r2SCAN meta-GGA gives V$_{3}$S$_{5}$ (space group C2/m) a calculated E$_{gap}$ of 0.00 eV. r2SCAN meta-GGA predicts that ZnGa2GeN4 (space group Pc) has a calculated E$_{gap}$ of 2.14 eV. In the lab, ZnGa2GeN4 (alloy, P63mc) shows a band gap of 3.02 eV.